DFT results

When cubic perovskite strontium ferrate(IV) (Pm-3m) (+3% biaxial strain in the (110) plane) is calculated with r²SCAN+rVV10, the magnetic moment is 0.80 μB/atom. Experimentally, unstrained SrFeO3 (Pm-3m) has a saturation moment per atom of 0.7 μB (in a saturating field, 4 K, pulsed-field magnetization along [111]).
We ran DFT-r2SCAN on Ti2S3 (C2/m) (on the lattice of Sc2S3) and found that its magnetic moment is 0.40 μB/atom.
We ran DFT-PBEsol on Co4Ti3Al (Im-3m) (on the lattice of Co4Ti3Fe) and found that its magnetic moment is 0.23 μB/atom.
When Ti2Os (P-3m1) is calculated with r²SCAN+SOC, the magnetic moment is 0.42 μB/atom.
We ran DFT (LDA) on MgMnNi4Au2N2 (I4/mmm) (remark: not the ground state) and found that its magnetic moment is 0.35 μB/atom.
We ran DFT-r2SCAN on CsErS2 (R-3m) (-1.2% biaxial strain in the (0001) plane) and found that its magnetic moment is 0.75 μB/atom.
We ran PBEsol+SOC on FeBi2 (Pnnm) and found that its magnetic moment is 0.58 μB/atom.
We ran WC on LaMn2Ga2 (I4/mmm) (remark: not the ground state) and found that its magnetic moment is 1.26 μB/atom.
When Fe2CrCSn (P4/mmm) is calculated with r²SCAN+SOC, the magnetic moment is 1.31 μB/atom.
We ran r²SCAN+rVV10 on L12 CrPd3 (-1.5% uniaxial strain along [001], other dimensions held) and found that its magnetic moment is 0.00 μB/atom.
We ran r²SCAN+rVV10 on CaFeOTe (P21/m) (on the lattice of CaFeOSe) and found that its magnetic moment is 0.00 μB/atom.
When MnGa2S4 (I-4) (+3% biaxial strain in the (001) plane) is calculated with DFT-PBEsol, the magnetic moment is 0.71 μB/atom.
We ran OFR2 on CoPtNi (Imm2) and found that its magnetic moment is 0.94 μB/atom.
When Mg2NiO3 (P-3m1) is calculated with DFT-PBEsol, the magnetic moment is 0.33 μB/atom.
We ran DFT-PBEsol on defect chalcopyrite manganese gallium selenide (-1.2% biaxial strain in the (001) plane) and found that its magnetic moment is 0.71 μB/atom.
We ran DFT-r2SCAN on VAlO3 (R-3) and found that its magnetic moment is 0.40 μB/atom.
We ran DFT-r2SCAN on Fe2Zn2Ge (P-3m1) and found that its magnetic moment is 0.94 μB/atom.
When MnRh2Ga (Fm-3m) (+1.5% uniaxial strain along [001]) is calculated with HSEsol, the magnetic moment is 1.18 μB/atom.
We ran DFT-r2SCAN on PtNO2F6 (Cmmm) (at 3 GPa) and found that its magnetic moment is 0.10 μB/atom.
We ran r²SCAN-L on MoIn2SbO8 (Cmmm) (remark: not the ground state) and found that its magnetic moment is 0.08 μB/atom.
We ran LDA+U on MnPtBr6 (R-3) and found that its magnetic moment is 0.00 μB/atom.
We ran DFT-PBEsol on PtNi (R-3m) (+1% biaxial strain in the (11-20) plane, other dimensions held) and found that its magnetic moment is 0.49 μB/atom. As measured, unstrained PtNi (disordered, Fm-3m) has a saturation moment per atom of 0.25 μB (disordered, vibrating sample magnetometer).
When Ba2Ti3MnAs4O2 (Fmmm) is calculated with DFT-PBEsol, the magnetic moment is 0.26 μB/atom.
When Cu2NiPt (P4/mmm) (on the lattice of Cu2NiCo) is calculated with PBEsol+SOC, the magnetic moment is 0.00 μB/atom.
We ran LAK on Fe2PdPt (I-4m2) and found that its magnetic moment is 1.78 μB/atom.
When BaNiCu (P-6m2) (on the lattice of BaNiZn) is calculated with DFT-PBEsol, the magnetic moment is 0.00 μB/atom.
When Mg4CoNiO6 (C2/m) is calculated with HSE03, the magnetic moment is 0.42 μB/atom.
When LiBa2TiO6 (Fm-3m) is calculated with WC (remark: doubtful: a missing or small moment may come from starting with too little spin, or none), the magnetic moment is 0.00 μB/atom.
When MgHfCoGa (F-43m) (on the lattice of MgHfRhGa) is calculated with vdW-DF2, the magnetic moment is 0.22 μB/atom.
When Cu2NiSiS4 (I-42m) is calculated with DFT-r2SCAN (remark: not the ground state), the magnetic moment is 0.24 μB/atom.
When L21 Ru2MnGa is calculated with r²SCAN+SOC (remark: not the ground state), the magnetic moment is 0.55 μB/atom.
When CdI2-type VI2 (P-3m1) (+3% uniaxial strain along [1-100]) is calculated with DD-RSH-CAM, the magnetic moment is 1.00 μB/atom.